[r²SCAN] LaAuAs2 in Amm2: atomic volume = 22.8 Å^3/atom
[r2SCAN+U] Sr8Ni8O23 in Pm: atomic volume = 12.4 Å^3/atom
[HSEsol] Zr4I5Br3 in Pm: atomic volume = 30.1 Å^3/atom
[GGA-PBEsol] AgPdO3 in Cmmm: atomic volume = 11.6 Å^3/atom
[HSE] sodium fluoride in P6_3/mmc: atomic volume = 15.1 Å^3/atom [lab value: NaF (Fm-3m): volume 12.49 Å³/atom (341 K, diffraction)]
[r2SCAN+U] KCrF4 in P4/mbm: atomic volume = 14.3 Å^3/atom
[r2SCAN+rVV10] LaMg2RuO6 in R-3: atomic volume = 13.1 Å^3/atom
[GGA-PBE] hexagonal SrNiO3 in P63/mmc: atomic volume = 12.3 Å^3/atom
[r2SCAN+D4] sulfur tetrachloride in C2/m: atomic volume = 28.7 Å^3/atom
[r2SCAN+U] BiCrO3 in I-42d: atomic volume = 12.6 Å^3/atom [lab value: BiCrO3 (C2/c): volume 11.78 Å³/atom (7 K, diffraction)]
[GGA-PBE] LaHg3 in P6_3/mmc: atomic volume = 26.6 Å^3/atom
[r²SCAN] NaMn4O8 in C2/m: atomic volume = 10.2 Å^3/atom
[r²SCAN] PbCl2-type zirconium diantimonide: atomic volume = 24.3 Å^3/atom [lab value: ZrSb2 (Pnnm): volume 24.13 Å³/atom (diffraction)]
[r²SCAN] CoNiH2 in P4/mmm, spin polarisation off: atomic volume = 6.1 Å^3/atom
[r2SCAN+D4] BOF in Pnma: atomic volume = 10.6 Å^3/atom
[r²SCAN] CrRuAs in Pnma: atomic volume = 14.8 Å^3/atom
[GGA-PBE] Nb6InSn in F4_132: atomic volume = 18.9 Å^3/atom
[HSE] NaLiSb2O6 in C2/m: atomic volume = 13.8 Å^3/atom
[r2SCAN+rVV10] alpha-OsP4 in P21/c: atomic volume = 15.4 Å^3/atom
[r2SCAN+rVV10] TaI3Cl2 in P-1: atomic volume = 35.0 Å^3/atom
[r2SCAN+D4] (C2N2SCl2)2(Cl2) in P-1: atomic volume = 20.6 Å^3/atom
[GGA-PBE] ZrIrP in Pnma: atomic volume = 15.5 Å^3/atom
[r2SCAN+rVV10] SrAu2GeSe4 in I222: atomic volume = 26.4 Å^3/atom
[r2SCAN+rVV10] Cs2ThCl6 in Cmcm: atomic volume = 30.9 Å^3/atom [lab value: Cs2ThCl6 (P-3m1): volume 33.68 Å³/atom (diffraction)]